crystal; space group; system; theory; remark; result; measured
L10 CoPt; -; [100]–[001] shear strain: +3.38%; WC; -; "density of states within about 0.2 eV of the Fermi level 1.110 states/eV per atom; mean Fermi velocity 3.738 10⁵ m/s; spin polarisation near the Fermi level -64.78 %; largest spin moment on one atom 1.932 μB; energy relative to the unstrained cell 6.916 meV/atom; shear stress 4.981 GPa"; CoPt (P4/mmm): ordered moment = 1.7 μB (for Co, on a powder)
MnFe3Co2Ni4; Pmm2; -; HSE03; -; net moment 2.00 μB per atom; -
barium hexafluorostannate; Fm3̄m; -; GGA-PBEsol; -; calculated band gap 5.88 eV; -
CsSe₂Ti; C2/c; -3% biaxial strain parallel to (100); r²SCAN; doubtful; hole mass (harmonic mean over directions) 4.468 m_e; -
MoPtGe; Pnma; -; HSE; -; calculated band gap 0.00 eV; -
In2CS; I-42d; +1.5% uniaxial strain along [110]; GGA-PBEsol; -; volume 20.5 Å³ per atom; -
Cd₂GeS₄; I4̄2m; -; HSE; -; volume 25.8 Å³ per atom; -
LiPd₈; I4/mmm; -; PBEsol+SOC; -; density of states within about 0.2 eV of the Fermi level 1.347 states/eV per atom; -